Calculated properties

formula & symmetry & case & functional & remark & result & observed \\
\hline
Mo$_5$Ta$_2$ & #166 & - & DFT (r2SCAN) & - & magnetization M 0.0 μ_B/atom & - \\
MgZnS2 & Pna21 & - & r2SCAN+rVV10 & - & enthalpy of formation -1.3 eV atom⁻¹ & - \\
RhSi$_2$Sr & #11 & (1 1 1) facet & DFT (r2SCAN) & - & WF 3.4 eV & - \\
Si4TeS3 & P-1 & - & r2SCAN+D4 & - & vacuum level difference across the freestanding monolayer 0.18 eV & - \\
La$_2$PRh$_6$ & #225 & - & DFT (r2SCAN) & - & cell volume per atom 17 Å³/atom & - \\
VFe & Pm-3m & (221) surface & DFT (r2SCAN) & - & surface energy γ 2.7 J m-2 & - \\
Cd4BeS5 & I-4 & - & DFT (r2SCAN) & - & enthalpy of formation -0.9 eV atom⁻¹ & - \\
B$_2$Ni$_5$Y & #71 & - & RPBE & - & hydrogen adsorption energy calculated with the RPBE functional -0.61 eV & - \\
Hf$_2$In$_3$Mg$_3$ & #47 & (0 0 1) facet & RPA, on RPBE's structures & - & adsorption energy of CO in the random phase approximation -2.32 eV & - \\
NbSiW & #62 & (1 0 1) facet & DFT (r2SCAN) & - & surface energy γ 2.5 J m-2 & - \\
SrZnBi2 & I4/mmm & interstitial H & r2SCAN+rVV10 & - & binding energy of an extra hydrogen atom to the host lattice -0.55 eV; ΔV on adding one H atom 4.5 Å3; ΔM$_{tot}$ of the cell on adding one H atom 0.00 Bohr magnetons & - \\
N$_8$Si$_6$Sr & #44 & - & DFT (r2SCAN) & - & compression modulus 162 GPa & - \\
N$_2$TaY & #62 & neutral N monovacancy ($\mathrm{V_{N}}$) & DFT (r2SCAN) & - & ΔM$_{tot}$ per vacancy 0.00 Bohr magnetons & - \\
YAB (yttrium aluminum borate) & #155 & - & QSGW & - & smallest direct gap from quasiparticle self-consistent GW 10.46 eV & optical gap 7.29 eV (vacuum-ultraviolet transmission cutoff) \\
Mo2Ni3Si & P63/mmc & (11-22) surface & DFT (r2SCAN) & - & WF 4.5 eV & - \\
Mn2Pd5In & P4/mmm & - & DFT (r2SCAN) & - & theoretical band gap 0.0 eV & - \\
AgInS2 & Pna21 & - & an optimally tuned hybrid with spin-orbit coupling & - & theoretical band gap 1.9 eV & band gap 1.94 eV (powder, diffuse reflectance) \\
FeCo3B4 & Pm & (012) surface & RPBE & on the FeCoB2 side of (012), nearest to Fe & activation barrier E$_a$ for dissociating gaseous H$_2$ on the surface, calculated with the RPBE functional 0.05 eV & - \\
Ge$_2$MgTb$_2$ & #127 & - & DFT (r2SCAN) & - & G 61 GPa; Young's modulus 146 GPa & - \\
BaSr2MgSi2O8 & P-3m1 & (01-11) surface, atoms: as cut & r2SCAN+rVV10 & - & IE (semilocal DFT) 2.19 eV; semilocal EA -3.58 eV & - \\
AsBSi$_2$ & #160 & - & DFT (r2SCAN) & - & G 86 GPa; Young's modulus 203 GPa & - \\
Sc6Pd7Ga16 & Fm-3m & - & DFT (r2SCAN) & - & cell volume per atom 17 Å³/atom & - \\
Lu$_3$O$_7$Ta & #20 & W dopant on a Lu site ($\mathrm{W_{Lu}}$) & the study of a defect in HSE06 (with r2SCAN's lattice and size correction) & - & donor level below the CBM (HSE06) 1.45 eV; defect acceptor ionization energy E$_A$ − E$_V$ calculated with HSE06 3.67 eV; HSE06 depth of the defect's deepest level from the nearer band edge 2.37 eV & - \\
Fe$_4$Ga$_{11}$Mn$_9$ & #65 & - & DFT (r2SCAN) & - & enthalpy of formation -0.1 eV atom⁻¹ & - \\